DFT results

Compound & Symmetry & Case & Theory & Remark & Result & experiment \\
\hline
Li2ZnGe & F-43m & - & SCAN & - & formation energy -0.36 eV/atom & - \\
InAlP$_{2}$ & I$\bar{4}$2d, No. 122 & on the r2SCAN structure & QSGW with the vertex & - & calculated band gap 2.61 eV & Al0.5In0.5P (alloy, F-43m): smallest direct gap 2.69 eV (film, 5 K) \\
Sr(N$_{3}$)$_{2}$ & Fddd, No. 70 & - & revPBE & of the electrons alone, at long wavelengths & refractive index 1.66; birefringence 0.378 & - \\
NdFeO$_{3}$ & Pnma, No. 62 & - & rev-vdW-DF2 & 4f levels left out & calculated band gap 0.55 eV & optical gap 2.06 eV (orthorhombic) \\
γ-TiAl & - & - & PBE+D3 & - & isotropic shear modulus 75.8 GPa; isotropic Young's modulus 189 GPa; isotropic Poisson's ratio 0.246; elastic constant C11 219 GPa; elastic constant C12 61.0 GPa; elastic constant C13 94.0 GPa & TiAl (γ, P4/mmm): shear modulus 70.1 GPa, Young's modulus 175 GPa, Poisson's ratio 0.238 \\
AgTaO3 & R3c & on the r2SCAN structure & LAK & - & calculated band gap 2.61 eV & - \\
orthorhombic PtSi & Pnma, No. 62 & - & PET-OMATPES (a learned potential that was trained on r2SCAN), at its own relaxed structure and not DFT's & - & formation energy -0.70 eV/atom & formation enthalpy -120 kJ/mol (298.15 K) \\
Cs$_{2}$AgF$_{4}$ & Cmce, No. 64 & - & HSE06+D3 & - & volume 21.0 Å³/atom & Cs2AgF4 (I4/mmm): volume 21.27 Å³/atom (diffraction) \\
scheelite LiLuF$_{4}$ & - & - & B3LYP & - & elastic constant C33 168 GPa; elastic constant C44 41.8 GPa; elastic constant C66 27.8 GPa & - \\
K2Mn(SO4)2·2H2O & P-1 & - & rVV10 & - & spin moment of Mn 4.16 μB & - \\
GdIn$_{3}$ & Pm$\bar{3}$m, No. 221 & - & HSEsol & - & spin moment of Gd 7.18 μB & - \\
geikielite (MgTiO$_{3}$) & R$\bar{3}$, No. 148 & - & B3LYP & of the electrons alone, at long wavelengths & refractive index 2.03; birefringence 0.246 & refractive index 2.19 (geikielite (hexagonal), mean index) \\